DFT results

We ran GGA-PBEsol on AgAl in Amm2 and found that its average volume per atom is 17 Å³ per atom. In experiments on AgAl (R-3m), the volume is 17.18 Å³/atom (diffraction). We ran PET-MAD-S 1.6 (machine-learned potential) on AsCdNa in P-6m2 and found that its bulk modulus B<sub>0</sub> is 35 GPa. We ran r²SCAN on GaMgRhTi in F-43m and found that its theoretical minimum direct band gap is 1.460 eV. When TiReS3Se in P3m1 is calculated with rVV10, the elastic stiffness coefficient c<sub>13</sub> is 10.38 GPa, the elastic stiffness coefficient c<sub>33</sub> is 70.77 GPa, the elastic stiffness coefficient c<sub>44</sub> is 10.57 GPa, the highest spin moment of any atom is 0.222 μ_B and the Poisson's ratio from the Hill-averaged bulk and shear moduli is 0.332.